1. monoclinic Pb6S5Se [C2/m], uniaxial [100] strain of +0.8%: r²SCAN strain energy per atom 0.329 meV/atom, uniaxial stress (+ tensile, − compressive) 0.514 GPa
2. rhombohedral Ru2Co3Si10 [R-3m], under 5 GPa: MACE-MPA-0 (machine-learned potential) volume per atom 13 Å^3/atom
3. monoclinic Zr6SiGe5 [C2]: PBEsol volume per atom 18 Å^3/atom
4. cubic Co2FeSi [Pm-3m]: SevenNet-l3i5 (machine-learned potential) ΔH_f -0.4 eV/atom; vs observed: Co2FeSi (Fm-3m): formation enthalpy -154 kJ/mol (powder, 298 K, high-temperature direct synthesis calorimetry)
5. SrRh6Sn3Bi [P-6m2]: r²SCAN theoretical E_gap 0.0 eV
6. orthorhombic CoPt2 [Immm], up-up-down-down spin configuration: vdW-DF2 N(E) within ~0.4 eV of E_F 1.562 states/eV per atom, highest spin moment of any atom 1.886 μ_B, ΔE with respect to the parallel-spin start 102.8 meV per Co atom
7. In5GaN5As [Cm], -2% biaxial strain in the (001) plane: r²SCAN volume per atom 16 Å^3/atom
8. monoclinic O2BrF [Cc], under 3 GPa: r2SCAN+D3(BJ) theoretical lowest direct bandgap 2.685 eV
9. tetragonal ordered BaMg0.75Zn0.25 [P4/mmm]: LDA (remark: without LO-TO splitting) top zone-centre optical mode 164 cm^-1
10. SnTe [Pm-3m], at 2 GPa: r²SCAN volume per atom 28 Å^3/atom; vs observed: SnTe (Fm-3m) at ambient pressure: volume 31.45 Å³/atom (diffraction)
11. orthorhombic Nb2MoO8 [Cmm2], biaxial ε_∥ = +2%, (001) plane: SCAN conduction-band effective mass 2.51 mₑ
12. rhombohedral KPdF6 [R-3m]: r²SCAN volume per atom 14 Å^3/atom
13. monoclinic ordered GeS0.25Se0.75 [Pm], uniaxial [010] strain of -1%: rev-vdW-DF2 volume per atom 23 Å^3/atom
14. monoclinic C12H12S4 [P2_1/c], under 1 GPa: r2SCANh theoretical E_gap 2.1 eV
15. NbW2Mo8 [C2/m]: PBEsol N(E) within ~0.4 eV of E_F 0.551 states/eV per atom
16. TiTe2, 2D sheet: PBEsol N(E) within ~0.2 eV of E_F 0.501 states/eV per atom